Computed values

Within r2SCAN, the (110) surface of Sc2CuAu (Fm-3m) (ending in Sc2CuAu over Sc2CuAu) is found to have an E_vac − EF of 3.66 eV.

The (010) surface of Y4Rh3Zn (Pmmm) (ending in Y2RhZn over Y2Rh2) was studied in r2SCAN, where its E_vac − EF equals 3.31 eV.

Within r2SCAN, the (110) face of Heusler SnCuRh2 (top layer SnCuRh2, then SnCuRh2) is found to have an E_vac − EF of 4.72 eV.

Within r2SCAN, the (100) face of Al2Zn3Y3 (Cmcm, No. 63) (top layer Al2Zn3Y3, then Al2Zn3Y3) is found to have an E_vac − EF of 3.71 eV.

Within r2SCAN, the (01-12) face of shandite-type SnInCo3S2 (top layer S, then 2 Co) is found to have an E_vac − EF of 5.28 eV.

Within r2SCAN+rVV10, the (40-1) face of monoclinic VTe2 (top layer Te, then Te, V, Te and V) is found to have an E_vac − EF of 5.29 eV. Measurements on VTe2 (P-3m1) find a work function of 4.7 eV (film, 1 layer, (001) face, 300 K, synchrotron photoemission).

The (111) face of B2 AuSc (top layer Sc, then Au) was studied in r2SCAN, where its E_vac − EF equals 2.76 eV.

Within r2SCAN, the (100) face of Heusler InPd2Sc (top layer ScIn, then 2 Pd) is found to have an E_vac − EF of 3.70 eV.

The (110) face of Ga7Pd3 (Im-3m, No. 229) (top layer Pd, then Ga) was studied in r2SCAN, where its E_vac − EF equals 4.35 eV.

The (101) face of Cu2SrGe2 (I4/mmm, No. 139) (top layer a half-occupied layer of Sr, then Cu) was studied in r2SCAN, where its E_vac − EF equals 2.48 eV.

Within r2SCAN, the (100) surface of PrCd (Pm-3m) (ending in Pr over Cd) is found to have an E_vac − EF of 3.00 eV.

Within r2SCAN, the (0001) face of Ir3TmB2 (P6/mmm, No. 191) (top layer a half-occupied layer of TmB2, then 3 Ir) is found to have an E_vac − EF of 3.42 eV.

Within r2SCAN, the (111) face of CsCl-type AlRh (top layer Rh, then Al) is found to have an E_vac − EF of 4.60 eV.

The (110) face of Cr4La3SrO12 (Cm, No. 8) (top layer 2 O, then O and La2Cr2) was studied in r2SCAN, where its E_vac − EF equals 4.93 eV.

Within r2SCAN, the (113) face of Ta3Ti3Si4 (Amm2, No. 38) (top layer Ti, then 2 Si) is found to have an E_vac − EF of 4.34 eV.

Within r2SCAN, the (110) face of PdBaSi (P213, No. 198) (top layer Ba, then PdBaSi) is found to have an E_vac − EF of 2.16 eV.

Within r2SCAN, the (010) face of Pt3La2Ge (Pmm2, No. 25) (top layer LaPt2, then LaPtGe) is found to have an E_vac − EF of 3.38 eV.

The (100) face of Sn7Mn5 (I4mm, No. 107) (top layer Mn3Sn3, then 2 Sn) was studied in r2SCAN, where its E_vac − EF equals 4.28 eV.

Within r2SCAN, the (021) surface of TiV2C (Cmcm) (ending in Ti over V) is found to have an E_vac − EF of 4.17 eV.

The (111) face of GaMnFe2 (P4/mmm, No. 123) (top layer GaMnFe2, then GaMnFe2) was studied in r2SCAN, where its E_vac − EF equals 4.55 eV.

The (0001) face of Sn3Zr5Se (P63/mcm, No. 193) (top layer Zr2Se, then Zr3Sn3) was studied in r2SCAN, where its E_vac − EF equals 3.06 eV.

Within r2SCAN, the (10-11) face of Co6ScGe6 (P-62m, No. 189) (top layer Sc, then Ge) is found to have an E_vac − EF of 3.56 eV.

The (110) face of delta′-Ti2N (top layer Ti2N, then Ti2N) was studied in r2SCAN, where its E_vac − EF equals 3.28 eV.

Within r2SCAN, the (111) face of Heusler GaTiFe2 (top layer Ti, then Fe) is found to have an E_vac − EF of 3.46 eV.

Within r2SCAN, the (0001) face of Mn5Si3-type Zr5Si3 (P63/mcm, No. 193) (top layer Zr3Si3, then 2 Zr) is found to have an E_vac − EF of 4.00 eV.

Within r2SCAN, the (11-1) surface of Gd2Re3B6 (C2/c) (ending in B over Gd) is found to have an E_vac − EF of 3.76 eV.

The (110) surface of Ba2ZrTaO6 (Fm-3m) (ending in half a plane of O over Ba2ZrTaO2) was studied in r2SCAN, where its E_vac − EF equals 3.56 eV.

Within r2SCAN, the (103) face of AlAu2Y3 (P4/mmm, No. 123) (top layer AlAu2Y3, then AlAu2Y3) is found to have an E_vac − EF of 3.48 eV.

Within r2SCAN, the (10-10) face of Al9Fe2Ba (P6/mmm, No. 191) (top layer 2 Al, then Fe) is found to have an E_vac − EF of 4.20 eV.

Within r2SCAN, the (10-10) surface of Dy5Tl3 (P63/mcm) (ending in Tl over Dy) is found to have an E_vac − EF of 4.18 eV.

Within r2SCAN, the (011) face of Pd2Y7Se2 (Imm2, No. 44) (top layer Y, then Y and Se) is found to have an E_vac − EF of 2.81 eV.

Within r2SCAN, the (0001) face of CuIrNi2Sc4 (R-3m, No. 166) (top layer a half-occupied layer of Cu, then Sc) is found to have an E_vac − EF of 3.23 eV.